DFT results

Formula  Space group  Case  Theory  Remark  Result  measured
Ge5Sn7  P3m1  -  PET-OMAD-S (machine-learned potential)  -  Hill-averaged shear modulus GH 20.08 GPa; Young's modulus (Voigt–Reuss–Hill average) 52.53 GPa; elastic tensor component C11 72.36 GPa; elastic tensor component C12 31.74 GPa; elastic tensor component C13 28.34 GPa; elastic tensor component C33 89.98 GPa  -
Y4As2Se3  P-6m2  -  PET-MAD-S 1.6+D3(BJ) (machine-learned potential)  -  Hill-averaged shear modulus GH 26.70 GPa; Young's modulus (Voigt–Reuss–Hill average) 70.33 GPa; elastic tensor component C11 114.7 GPa; elastic tensor component C12 62.99 GPa; elastic tensor component C13 25.43 GPa; elastic tensor component C33 122.5 GPa  -
Zr3TiNb2N6  Pm  -  PET-OMAD-S (machine-learned potential)  -  Hill-averaged shear modulus GH 128.3 GPa; Young's modulus (Voigt–Reuss–Hill average) 329.7 GPa  -
beta-lithium antimonide  -  fixed Li3Bi cell  SCAN  doubtful: the result may have an error that comes from the set-up or the analysis  Hill-averaged shear modulus GH 3.26 GPa; Young's modulus (Voigt–Reuss–Hill average) 9.40 GPa; elastic tensor component C11 46.21 GPa; elastic tensor component C12 18.05 GPa; elastic tensor component C44 0.39 GPa  -
TiNbAl6  Cmmm  -  PET-OMat-S (machine-learned potential)  -  Hill-averaged shear modulus GH 85.89 GPa; Young's modulus (Voigt–Reuss–Hill average) 206.3 GPa  -
B2 CuZn  -  -  DFT (PBEsol)  doubtful  Hill-averaged shear modulus GH 38.23 GPa; Young's modulus (Voigt–Reuss–Hill average) 104.9 GPa; elastic tensor component C11 145.4 GPa; isotropic Poisson ratio (VRH) 0.372  shear modulus 36.9 GPa (298 K, Hill average of single-crystal elastic constants, ultrasonic), C11 127.9 GPa (beta-brass, single crystal, 298 K, ultrasonic pulsing), Poisson's ratio 0.356 (298 K, adiabatic, Hill average of single-crystal elastic constants, ultrasonic); CuZn (bcc): Young's modulus 98.067 GPa (polycrystal)
ZrSiSe (zirconium silicon selenide)  P4/nmm  -  r2SCAN meta-GGA  -  Hill-averaged shear modulus GH 58.81 GPa; Young's modulus (Voigt–Reuss–Hill average) 140.8 GPa; elastic tensor component C11 240.7 GPa; elastic tensor component C12 58.75 GPa; elastic tensor component C13 64.47 GPa; elastic tensor component C33 54.77 GPa  -
BaPbSn2O6  P4/mmm  -  MACE-MPA-0 (machine-learned potential)  -  Hill-averaged shear modulus GH 79.01 GPa; Young's modulus (Voigt–Reuss–Hill average) 198.8 GPa; elastic tensor component C11 241.8 GPa; elastic tensor component C12 85.85 GPa; elastic tensor component C13 82.47 GPa; elastic tensor component C33 248.3 GPa  -
SiSn  Imm2  -  GFN1-xTB (tight binding)  -  Hill-averaged shear modulus GH 18.58 GPa; Young's modulus (Voigt–Reuss–Hill average) 50.69 GPa; isotropic Poisson ratio (VRH) 0.364; Vickers hardness (empirical model) 2.805 GPa; longitudinal sound speed in the polycrystalline material 4.519 km/s; isotropic aggregate VS 2.089 km/s  -
AlN (aluminum nitride)  F-43m  -  r2SCAN meta-GGA  -  Hill-averaged shear modulus GH 134.0 GPa; Young's modulus (Voigt–Reuss–Hill average) 332.1 GPa; elastic tensor component C11 311.3 GPa; elastic tensor component C12 163.2 GPa; elastic tensor component C44 199.1 GPa  AlN (P63mc): shear modulus 127 GPa (typical polycrystalline ceramic, density 3.23 g/cm3); AlN (hexagonal, P63mc): Young's modulus 350 GPa (ceramic)
Ru4HfTaSi4  P4/mmm  -  PET-OMat-S (machine-learned potential)  -  Hill-averaged shear modulus GH 64.95 GPa; Young's modulus (Voigt–Reuss–Hill average) 176.3 GPa; elastic tensor component C11 290.9 GPa; elastic tensor component C12 157.7 GPa; elastic tensor component C13 159.2 GPa; elastic tensor component C33 318.1 GPa  -
Ba2HfNbO6  P4/mmm  -  MACE-MPA-0 (machine-learned potential)  -  Hill-averaged shear modulus GH 81.13 GPa; Young's modulus (Voigt–Reuss–Hill average) 207.3 GPa; elastic tensor component C11 293.7 GPa; elastic tensor component C12 84.14 GPa; elastic tensor component C13 88.92 GPa; elastic tensor component C33 286.2 GPa  -
InSb (indium antimonide)  Fm-3m  fixed InAs cell  SevenNet-l3i5 (machine-learned potential)  -  Hill-averaged shear modulus GH 23.39 GPa; Young's modulus (Voigt–Reuss–Hill average) 65.75 GPa; elastic tensor component C11 236.9 GPa; elastic tensor component C12 55.80 GPa; elastic tensor component C44 4.78 GPa  unstrained InSb (zincblende, F-43m): shear modulus 24.2 GPa (isotropic polycrystal average), Young's modulus 61.9 GPa (isotropic polycrystal average)
Li2PdAl  F-43m  fixed Li2AgAl cell  PET-MAD-S 1.6 (machine-learned potential)  -  Hill-averaged shear modulus GH 22.58 GPa; Young's modulus (Voigt–Reuss–Hill average) 58.01 GPa; elastic tensor component C11 61.82 GPa; elastic tensor component C12 36.38 GPa; elastic tensor component C44 33.14 GPa; isotropic Poisson ratio (VRH) 0.284  -
InGa3Se4  P3m1  -  PET-OMat-S+D3(BJ) (machine-learned potential)  -  Hill-averaged shear modulus GH 17.85 GPa; Young's modulus (Voigt–Reuss–Hill average) 44.72 GPa; elastic tensor component C11 83.72 GPa; elastic tensor component C12 24.32 GPa; elastic tensor component C13 10.85 GPa; elastic tensor component C33 37.44 GPa  -
CaMg2PBi  P3m1  -  PET-OMAD-S (machine-learned potential)  -  Hill-averaged shear modulus GH 27.99 GPa; Young's modulus (Voigt–Reuss–Hill average) 69.52 GPa; elastic tensor component C11 82.05 GPa; elastic tensor component C12 34.18 GPa; elastic tensor component C13 26.04 GPa; elastic tensor component C33 69.88 GPa  -
TiMoN  I41md  -  SevenNet-l3i5 (machine-learned potential)  -  Hill-averaged shear modulus GH 89.38 GPa; Young's modulus (Voigt–Reuss–Hill average) 236.7 GPa; elastic tensor component C11 437.7 GPa; elastic tensor component C12 152.1 GPa; elastic tensor component C13 143.1 GPa; elastic tensor component C33 301.6 GPa  -
c-boron arsenide  -  -  LAK  -  Hill-averaged shear modulus GH 139.4 GPa; Young's modulus (Voigt–Reuss–Hill average) 312.0 GPa; elastic tensor component C11 289.2 GPa; elastic tensor component C12 60.14 GPa; elastic tensor component C44 159.0 GPa  shear modulus 128 GPa (cubic), Young's modulus 388 GPa (cubic, single crystal), C11 291 GPa (single crystal, 295 K, picosecond interferometry), C12 79.5 GPa (zinc blende, single crystal, from C11 and literature bulk modulus), C44 149 GPa (zinc blende, single crystal, 300 K, picosecond ultrasonics with literature bulk modulus)
CoCu2Al3  P4/mmm  -  PET-OMat-S (machine-learned potential)  -  Hill-averaged shear modulus GH 50.93 GPa; Young's modulus (Voigt–Reuss–Hill average) 135.5 GPa; elastic tensor component C11 157.3 GPa; elastic tensor component C12 129.7 GPa; elastic tensor component C13 114.3 GPa; elastic tensor component C33 169.5 GPa  -
AgInTe2 (silver indium telluride)  P4/mmm  -  PET-MAD-S 1.6 (machine-learned potential)  -  Hill-averaged shear modulus GH 24.56 GPa; Young's modulus (Voigt–Reuss–Hill average) 63.32 GPa; energy relative to the I-42d phase 145.4 meV atom⁻¹; isotropic Poisson ratio (VRH) 0.289; longitudinal sound speed in the polycrystalline material 3.373 km/s; isotropic aggregate VS 1.838 km/s  AgInTe2 (I-42d): longitudinal speed of sound 3.12 km/s (at room temperature, by ultrasonic pulse-echo, on a polycrystal); AgInTe2 (diamond-like, I-42d): transverse speed of sound 1.516 km/s (ceramic, ultrasonic resonance interference)
NaLi2O3  Amm2  -  MACE-MPA-0 (machine-learned potential)  -  Hill-averaged shear modulus GH 15.99 GPa; Young's modulus (Voigt–Reuss–Hill average) 42.97 GPa; isotropic Poisson ratio (VRH) 0.343; longitudinal sound speed in the polycrystalline material 5.641 km/s; isotropic aggregate VS 2.757 km/s; elastic-constant Debye temperature TD 412.6 K  -
PbSe  Fm-3m  on the lattice of PbS  r2SCAN meta-GGA  -  Hill-averaged shear modulus GH 36.82 GPa; Young's modulus (Voigt–Reuss–Hill average) 96.15 GPa; elastic tensor component C11 209.7 GPa; elastic tensor component C12 18.93 GPa; elastic tensor component C44 16.98 GPa  unstrained PbSe (clausthalite, Fm-3m): shear modulus 25.9 GPa; unstrained PbSe (cubic, Fm-3m): C12 19 GPa; unstrained PbSe (rock salt, Fm-3m): Young's modulus 65.2 GPa (ultrasonic sound velocity), C11 123.7 GPa (298 K), C44 15.9 GPa (298 K)
wurtzite gallium arsenide  P6_3mc  -  Tersoff (force field)  -  Hill-averaged shear modulus GH 39.21 GPa; Young's modulus (Voigt–Reuss–Hill average) 99.89 GPa; energy relative to zinc blende 0.00 meV atom⁻¹  GaAs (F-43m): shear modulus 46.6 GPa, Young's modulus 117 GPa
FePtNi2  P-3m1  -  EAM (force field)  -  Hill-averaged shear modulus GH 54.02 GPa; Young's modulus (Voigt–Reuss–Hill average) 146.7 GPa; elastic tensor component C11 236.9 GPa; elastic tensor component C12 159.9 GPa; elastic tensor component C13 115.9 GPa; elastic tensor component C33 295.6 GPa  -
LuInGa2O6  Cm  -  MACE-MPA-0 (machine-learned potential)  -  Hill-averaged shear modulus GH 44.14 GPa; Young's modulus (Voigt–Reuss–Hill average) 118.0 GPa; isotropic Poisson ratio (VRH) 0.336; longitudinal sound speed in the polycrystalline material 5.152 km/s; isotropic aggregate VS 2.559 km/s; elastic-constant Debye temperature TD 364.2 K  -
Hf2VC3  P-3m1  -  SevenNet-l3i5 (machine-learned potential)  -  Hill-averaged shear modulus GH 167.3 GPa; Young's modulus (Voigt–Reuss–Hill average) 411.5 GPa; elastic tensor component C11 475.6 GPa; elastic tensor component C12 145.4 GPa; elastic tensor component C13 151.8 GPa; elastic tensor component C33 437.8 GPa  -
HfMnGa2  Cmmm  -  PET-OMat-S (machine-learned potential)  -  Hill-averaged shear modulus GH 38.33 GPa; Young's modulus (Voigt–Reuss–Hill average) 101.2 GPa; isotropic Poisson ratio (VRH) 0.319; longitudinal sound speed in the polycrystalline material 3.908 km/s; isotropic aggregate VS 2.013 km/s; elastic-constant Debye temperature TD 264.3 K  -
Cd3S3O10  P2_1  -  MACE-MPA-0+D3(BJ) (machine-learned potential)  -  Hill-averaged shear modulus GH 16.08 GPa; Young's modulus (Voigt–Reuss–Hill average) 43.75 GPa; isotropic Poisson ratio (VRH) 0.361; longitudinal sound speed in the polycrystalline material 4.043 km/s; isotropic aggregate VS 1.888 km/s; elastic-constant Debye temperature TD 264.8 K  -
InB2P3  Imm2  -  MACE-MPA-0 (machine-learned potential)  -  Hill-averaged shear modulus GH 44.72 GPa; Young's modulus (Voigt–Reuss–Hill average) 116.8 GPa  -
B6Sb  R-3m  -  MACE-MPA-0 (machine-learned potential)  -  Hill-averaged shear modulus GH 86.06 GPa; Young's modulus (Voigt–Reuss–Hill average) 221.3 GPa; elastic tensor component C11 327.1 GPa; elastic tensor component C12 159.7 GPa; elastic tensor component C13 84.94 GPa; elastic tensor component C33 265.6 GPa  -
Ag3Zn3Ga2  Amm2  -  MACE-MPA-0 (machine-learned potential)  -  Hill-averaged shear modulus GH 14.92 GPa; Young's modulus (Voigt–Reuss–Hill average) 41.71 GPa; isotropic Poisson ratio (VRH) 0.398; longitudinal sound speed in the polycrystalline material 3.272 km/s; isotropic aggregate VS 1.345 km/s; elastic-constant Debye temperature TD 177.7 K  -
CsKSnF6  P3m1  -  SevenNet-l3i5 (machine-learned potential)  -  Hill-averaged shear modulus GH 4.21 GPa; Young's modulus (Voigt–Reuss–Hill average) 11.08 GPa; elastic tensor component C11 30.88 GPa; elastic tensor component C12 10.73 GPa; elastic tensor component C13 5.28 GPa; elastic tensor component C33 8.14 GPa  -